Computed values

At the PBEsol+U level, calcite-type MnCO3 (AFM stacking of FM (0001) layers) (remark: doubtful: it includes the strain energy of another functional's geometry) shows an energy referenced to the solution from a ferromagnetic initial guess of -22.65 meV per Mn atom. Experimentally, Si2N2O (Cmc21) has a = 8.871, b = 5.491, c = 4.85 Å (diffraction, on the paper's own axes). Experimentally, unstrained Si2N2O (sinoite, Cmc21) has a density of 2.84 g/cm³ (calculated density). According to LDA, sinoite (Si2N2O) (-3% (001) biaxial strain) has an a-axis lattice constant of 8.599 Å, a b lattice parameter of 5.320 Å, a lattice constant c of 4.857 Å, a mass density of 2.995 g cm⁻³, a mean NN distance of 1.650 Å and a shortest N–neighbor distance in the first coordination shell of 1.707 Å. In the lab, Si2O3H2 (R-3) shows a volume of 13.20 Å³/atom (diffraction). According to rev-vdW-DF2, rhombohedral Si2O3H2 (space group R-3) has an atomic volume of 12.4 Å³ per atom. At the PBEsol level, a 2D form of PbI2 shows an a-axis lattice constant of 4.540 Å, a mean NN distance of 3.216 Å and a thickness t measured between outermost atomic centres of 3.726 Å. At the PBEsol level, orthorhombic Hf2ZrNbO8 (space group C222) shows a density of states within about 0.4 eV of the Fermi energy of 0.495 states/eV per atom. According to PBEsol0, trigonal TiAsCl (space group P3m1) (+1% biaxial strain parallel to (0001), zero out-of-plane strain) has a calculated E_g (direct) of 2.342 eV. According to PBEsol, rhombohedral CdBe3SSe3 (space group R3m) has a second-order elastic constant C13 of 47.23 GPa, a second-order elastic constant C33 of 134.9 GPa, a second-order elastic constant C44 of 32.39 GPa, a ν (Hill average) of 0.292, a longitudinal acoustic velocity (polycrystalline average) of 5.187 km s⁻¹ and a polycrystalline transverse sound velocity of 2.811 km s⁻¹. At the EAM (force field) level, orthorhombic Fe3Pt3Pd2Ni4 (space group Pmm2) shows a lowest optical-branch frequency at the BZ center (negative for an imaginary mode) of 74.58 cm^-1. At the LAK level, monoclinic YGaAl2N4 (space group C2/m) (uniaxial [100] strain of -1%) (remark: doubtful: it relaxed to a cell whose proportions differ from the given one's by over 8%) shows an electron band mass of 0.28 m_e. According to LDA, rhombohedral Zr3CN (space group R-3) has a density of states within about 0.2 eV of the Fermi energy of 0.723 states/eV per atom. According to GLLB-SC, orthorhombic InAl2N3 (space group Cmc21) (+2% (001) biaxial strain) has an electron band mass of 0.28 m_e. At the PBE+D3(BJ) level, orthorhombic CdSSe4 (space group Pmn21) (under uniaxial strain of +1.6% in the [100] direction, other dimensions fixed) (remark: doubtful) shows an electron band mass of 0.97 m_e. According to r²SCAN, tetragonal TiTaCoAl5 (space group P4/mmm) has a density of states within about 0.2 eV of the Fermi energy of 0.486 states/eV per atom. At the r2SCAN+D3(BJ) level, Li4NH (space group I41/a) shows a calculated E_g (direct) of 2.759 eV. According to PBEsol, monoclinic WTiRu2O8 (space group P2/m) has a density of states within about 0.4 eV of the Fermi energy of 0.520 states/eV per atom. At the LDA level, In4GaP4As (space group Imm2) shows a ΔH_f of -0.24 eV per atom. According to PBEsol, monoclinic ordered Hf0.5Zr0.25Ti0.25O2 (space group Cm) (-1% (010) biaxial strain) has an electron band mass of 0.95 m_e. According to LDA+U, monoclinic ScCu2InO4 (space group C2/m) (-4.5% biaxial strain parallel to (010), zero out-of-plane strain) has a calculated E_gap of 1.77 eV. According to PBEsol, W3Mo4 (space group R3m) has a ΔH_f of 0.40 eV per atom. At the PBE level, trigonal SbGaP2 (space group P3m1) (at 6 gigapascals) shows an a-axis lattice constant of 3.745 Å, a lattice constant c of 7.663 Å, a mass density of 4.523 g cm⁻³, a mean NN distance of 2.395 Å and an average distance from the Sb site to its 4 nearest neighbors of 2.714 Å. According to rev-vdW-DF2, rhombohedral BiSbS3 (space group R3m) has an atomic volume of 25.2 Å³ per atom. At the PBE level, gamma′-Fe4C (space group Pm-3m) (+1% biaxial strain in the (001) plane) shows a mass density of 7.272 g cm⁻³, a mean NN distance of 2.037 Å, a shortest Fe–neighbor distance in the first coordination shell of 1.863 Å, a maximum distance from Fe to its first-shell neighbors of 2.685 Å and an out-of-plane strain normal to (001) of -0.884 %. According to GLLB-SC, trigonal ScYAl2O6 (space group P-3m1) (-3% biaxial strain parallel to (0001), zero out-of-plane strain) has a directionally averaged hole effective mass (harmonic mean) of 1.313 m_e. At the MACE-MPA-0 (machine-learned potential) level, tetragonal Bi3Ta2N3O4 (space group I-4m2) shows an atomic volume of 14.0 Å³ per atom.